DFT results

MgAlCH in P4/mmm (+1.5% uniaxial strain along [110]) was studied in RPBE, where its volume per atom equals 10.4 A^3/atom.

Within GGA-PBEsol, TaK2AsO6 in Fm-3m, No. 225 is found to have a volume per atom of 11.4 A^3/atom.

Within GFN1-xTB (tight binding), WS2 in P63/mmc, No. 194 ((0001) in-plane biaxial strain of -0.5%) is found to have a volume per atom of 16.9 A^3/atom. In experiments on unstrained WS2 (P63/mmc), the volume is 17.68 Å³/atom (diffraction).

Within GFN1-xTB (tight binding), Al2Ga4PAs5 in Cm, No. 8 ((100) in-plane biaxial strain of +1.5%) is found to have a volume per atom of 23.5 A^3/atom.

Within r2SCAN+rVV10, Ti2PbBaO6 in P4mm, No. 99 (remark: doubtful: it relaxed to a cell whose proportions differ from the given one's by over 8%) is found to have a volume per atom of 12.7 A^3/atom.

Within MACE-MPA-0 (machine-learned potential), ordered Hf0.5Zr0.5O2 in I41/a, No. 88 is found to have a volume per atom of 11.5 A^3/atom.

Hf2BiNaO6 in P4/mmm, No. 123 (pressurized to 20 GPa) was studied in PET-OMAD-S (machine-learned potential), where its volume per atom equals 12.2 A^3/atom.

InSbTe3 in Cm, No. 8 (pressurized to 0.5 GPa) was studied in GGA-PBEsol, where its volume per atom equals 35.3 A^3/atom.

Within GGA-PBE, W in Im-3m, No. 229 is found to have a volume per atom of 16.0 A^3/atom. When it is measured, the volume is 15.85 Å³/atom (diffraction).

In5P2Sb3 in R3m (-1.5% biaxial strain in the (11-20) plane) was studied in PET-MAD-S 1.6+D3(BJ) (machine-learned potential), where its volume per atom equals 30.0 A^3/atom.

SnGeBi2Te5 in Cm, No. 8 (uniaxial strain ∥ [100]: +2.4%) was studied in GGA-PBEsol, where its volume per atom equals 32.9 A^3/atom.

Within GGA-PBE, ilmenite-type ZnSiO3 in R-3, No. 148 is found to have a volume per atom of 9.3 A^3/atom. Experimentally, ZnSiO3 (C2/c) has a volume of 11.05 Å³/atom (diffraction).

Within GGA-PBEsol, Zn2CuMg3O6 in P3m1, No. 156 is found to have a volume per atom of 11.7 A^3/atom.

Within EAM (force field), fcc Ag is found to have a volume per atom of 17.1 A^3/atom. Measurements on Ag (Fm-3m) find a volume of 17.05 Å³/atom (293 K, diffraction).

Within GGA-PBEsol, AlTi in R-3m, No. 166 is found to have a volume per atom of 16.4 A^3/atom.

Within SevenNet-l3i5 (machine-learned potential), cubic WNiSr2O6 in Fm-3m, No. 225 is found to have a volume per atom of 12.9 A^3/atom. As measured, WNiSr2O6 (I4/m) has a volume of 12.22 Å³/atom (diffraction).

Within GGA-PBE, PdCs2Cl4 in P4/mmm, No. 123 is found to have a volume per atom of 39.2 A^3/atom. Experiment gives PdCs2Cl4 (P4/mmm) a volume of 36.76 Å³/atom (diffraction).

Within Tersoff (force field), ordered Ge0.2Si0.8 in Cm, No. 8 ((100) in-plane biaxial strain of +0.5%) is found to have a volume per atom of 20.7 A^3/atom.

SnCuAg2 in P21/m, No. 11 was studied in GGA-PBEsol, where its volume per atom equals 16.8 A^3/atom.

ZrSc2As2S2 in Pmmm, No. 47 ((010) in-plane biaxial strain of -1.5%) was studied in LDA, where its volume per atom equals 19.7 A^3/atom.

Ru5W2Ta3 in P2/m, No. 10 (pressurized to 8 GPa) was studied in GGA-PBE, where its volume per atom equals 15.2 A^3/atom.

Sr2AlNbO6 in P4/mmm was studied in r²SCAN, where its volume per atom equals 12.0 A^3/atom.

Zn5MnTe6 in P3m1, No. 156 was studied in GGA-PBEsol, where its volume per atom equals 29.1 A^3/atom.

Within SevenNet-0 (machine-learned potential), VMnAs2 in P-3m1, No. 164 is found to have a volume per atom of 16.1 A^3/atom.